Compound	Symmetry	System	Functional	Remark	Highest-frequency Γ mode without LO–TO splitting [cm^-1]	experiment
SrAg₅	P6/mmm	-1.5% (112̄0) biaxial strain	r2SCAN	without LO-TO splitting	189	-
VTi2SiC4	P3m1	on the lattice of WTi2SiC4	r2SCAN	without LO-TO splitting	745	-
Ag2Pd2SnSb	P4mm	-	PBEsol	without LO-TO splitting	172	-
Rb2CsKAg4Se4	C2/m	on the lattice of Rb2CsKAg4Te4	PBEsol	without LO-TO splitting	129	-
SnGe₇	P4̄m2	-	PBEsol	without LO-TO splitting	269	Ge0.875Sn0.125 (alloy, diamond cubic, biaxially strained, Fd-3m): highest zone-centre phonon 295 cm⁻¹ (film, 125 K, Raman spectroscopy)
rutile stannic oxide	-	under +1.2% shear between [001] and [110]	HISS	without LO-TO splitting	815	unstrained SnO2 (rutile, P42/mnm): highest zone-centre phonon 782 cm⁻¹ (single crystal, B2g)
NbRuIrCo	Pmmm	at 3 GPa	PET-OMat-S (machine-learned potential)	without LO-TO splitting	211	-
Pt₂Cu₂AsPS₄	Cm	-	r2SCAN	without LO-TO splitting	441	-
KCd₂InSe₄	I4̄2m	-	WC	doubtful: it relaxed to a cell whose proportions differ from the given one's by over 8%; without LO-TO splitting	226	-
In₅AlP₆	P4̄m2	-	PET-OMat-S (machine-learned potential)	without LO-TO splitting	400	-
silicon phosphide (SiP)	R3m	at the lattice parameters of GeP	rVV10	without LO-TO splitting	491	unstrained SiP (Cmc21): highest zone-centre phonon 554 cm⁻¹ (polarised Raman)
NbV₂In₃	C2/m	-	r2SCAN	without LO-TO splitting	236	-